Calculated properties

LiInAlSbN4 in Pc; r2SCAN+rVV10; mean atomic volume 13 Å³/atom
orthorhombic La$_{3}$Pd$_{2}$Ga in Cmcm; r²SCAN; formation energy per atom -0.8 eV/atom
tetragonal PtCu$_{2}$Be$_{9}$(1 0 1) in P-4m2; r²SCAN; surface energy per unit area 2.3 J m⁻²
trigonal In$_{6}$Al$_{29}$P$_{36}$H$_{3}$ in P3m1; r²SCAN; formation energy per atom -0.6 eV/atom
cubic NiAg$_{27}$Al$_{4}$ in Pm-3m; r²SCAN; formation energy per atom 0.0 eV/atom
rhombohedral ZrNTe in R-3m; r²SCAN; magnetization M 0.0 μB/atom
rhombohedral Mg$_{3}$Ni$_{5}$Pt(11-29) in R-3m; r²SCAN; surface energy per unit area 1.8 J m⁻²
tetragonal Ba$_{3}$Ge$_{4}$Te in I4/mcm; r2SCAN+rVV10; bulk elastic modulus 33 GPa
tetragonal Ba$_{2}$La$_{8}$Al$_{2}$Sb$_{2}$O$_{3}$ in I4/mmm; r2SCAN+rVV10; mean atomic volume 28 Å³/atom
pyrochlore Pt$_{2}$In$_{2}$O$_{7}$; r2SCAN+U; calculated bandgap 2.7 eV
triclinic BiSbO$_{4}$(OH)$_{2}$(0 0 1) in P1; r2SCAN+D4; surface energy per unit area 0.3 J m⁻²
tetragonal PbCe8Cu2O20 in I41/a, No. 88; r²SCAN (remark: the magnetic order is undecided); maximum magnetic moment on an individual atom 0.58 μ_B; magnetic polarization J 0.00 T; magnetic energy difference ΔE = E$_{other}$ − E$_{FM}$ (lowest-energy other order) 0.0 meV per magnetic atom
tetragonal Mn$_{2}$FePt$_{5}$ in P4/mmm; r²SCAN; density 16.17 g/cm^3; energy above the convex hull of competing phases 12 meV/atom; cohesive energy E$_{c}$ 5.46 eV/atom; DOS at the Fermi level 0.37 per eV per atom
monoclinic As$_{2}$Se$_{2}$S(2 0 -1) in C2/m; r2SCAN+rVV10; surface energy per unit area 0.3 J m⁻²
hexagonal RaPd$_{5}$ in P6/mmm; r²SCAN; mean atomic volume 20 Å³/atom
cubic beryllium telluride in F-43m, Sb-on-Te substitution (SbTe); the study of a defect in HSE06 (with r2SCAN+rVV10's lattice and size correction); acceptor transition level of the defect above the valence band maximum (HSE06) 0.50 eV; ionisation energy of the defect's deepest level with respect to the nearer band edge (HSE06) 0.50 eV
orthorhombic Ta$_{4}$Mo$_{3}$Os(1 1 2) in Pmmm; r²SCAN; surface energy per unit area 3.0 J m⁻²
rhombohedral sodium hexahydroxostannate in R-3, scheme: MBD-FI, parts: layers; HSE06+MBD-FI (on r2SCAN+rVV10's structures) (remark: unreliable with an alkali metal); interlayer binding energy (HSE06+MBD-FI) 36.7 meV Å⁻²
tetragonal ordered Mg$_{0.75}$Cd$_{0.25}$Te in P-4m2; HSEsol; calculated bandgap 2.7 eV; vs measured: Mg0.75Cd0.25Te (alloy, F-43m): band gap 2.8 eV (film)
hexagonal Ta$_{3}$C$_{2}$ in P6$_{3}$/mmc; r²SCAN; shear modulus 166 GPa; Young's modulus E 418 GPa
Ba15GdMgSc15O40 in P1, (100) surface; r²SCAN; surface energy per unit area 1.1 J m⁻²
orthorhombic barium indate in Ama2, element: O, temperature: 1200, vacancies: 2; PET-MAD corrected by r2SCAN+U, by classical dynamics; log₁₀ D*(O) (value or upper bound, 1200 K, 2% O vacancies, MD with a DFT-corrected MLIP) -6.08 cm²/s; log₁₀ of the 1200 K O ionic conductivity σ (O vacancy fraction 2%, may be an upper limit) -0.61 log₁₀ of S/cm; activation energy for O diffusion with 2% O vacancies from MD with a DFT-corrected potential 0.70 eV
monoclinic CuTe$_{2}$I in P2$_{1}$/c; r2SCAN+D4; magnetization M 0.0 μB/atom
monoclinic Sr$_{3}$V$_{2}$O$_{7}$(O$_{2}$) in Cm; HSE06; calculated smallest direct gap 4.29 eV; calculated electronic band gap E$_{g}$ with SOC included 4.29 eV
orthorhombic LaIrS$_{3}$ in Pnma, Ca-on-La substitution (CaLa); derived from HSE06 and from a hydrogen-like model (on r2SCAN's band mass); energy separation between the dopant's acceptor level and the closer band edge 0.05 eV
α-BaAl$_{2}$Ge$_{2}$; r²SCAN; formation energy per atom -0.5 eV/atom
monoclinic NaAgAl$_{2}$(CO$_{3}$)$_{2}$(OH)$_{4}$ in C2/m; HSE06; calculated bandgap 5.1 eV
monoclinic GeSi$_{14}$C$_{15}$ in Cm; r2SCAN+rVV10; mean atomic volume 10 Å³/atom
Cd31ReTe24Se8 in Cmm2; r2SCAN+rVV10; mean atomic volume 33 Å³/atom
WMoC2 in P-6m2; r²SCAN; magnetization M 0.0 μB/atom
trigonal In$_{2}$Ti$_{4}$V$_{2}$N$_{5}$ in P-3m1; r²SCAN; maximum magnetic moment on an individual atom 0.76 μ_B; magnetic polarization J 0.00 T; magnitude of the spin polarisation P at the Fermi energy 0.00 %; magnetic energy difference ΔE = E$_{other}$ − E$_{FM}$ (lowest-energy other order) -26 meV per magnetic atom
orthorhombic KBa$_{2}$La$_{2}$(BO$_{3}$)$_{3}$Te in C222$_{1}$; r2SCAN+rVV10; magnetization M 0.0 μB/atom